Computed values

- CaGeO3 perovskite (space group Pnma): PBEsol unit-cell parameter a 5.304 angstrom, length of lattice vector b 7.454 angstrom, lattice parameter c 5.260 angstrom, density 5.133 g cm⁻³, ⟨dNN⟩ 1.987 angstrom, shortest interatomic distance d_min 1.905 angstrom; vs experimental value: a = 5.27, b = 7.447, c = 5.261 Å (single crystal, 295 K, single-crystal X-ray diffraction, on the paper's own axes), density = 5.17 g/cm³ (perovskite)
- ordered Sn0.875Ge0.125O (space group P4mm), Sn-site Pb (Pb_Sn) (site 3 of 5), substituted fraction x = 1/14: revTPSS computed energy separation between the highest filled and lowest empty states 0.112 eV
- intermetallic BaMgBi2 (space group P4/nmm), (100) surface, 9.3 Å thick film: r2SCAN (remark: doubtful: it includes the strain energy of another functional's geometry) surface formation energy 0.54 J m-2
- ScPd2Ga (space group P63/mmc): PET-OMat-S (machine-learned potential) bulk elastic modulus 115 GPa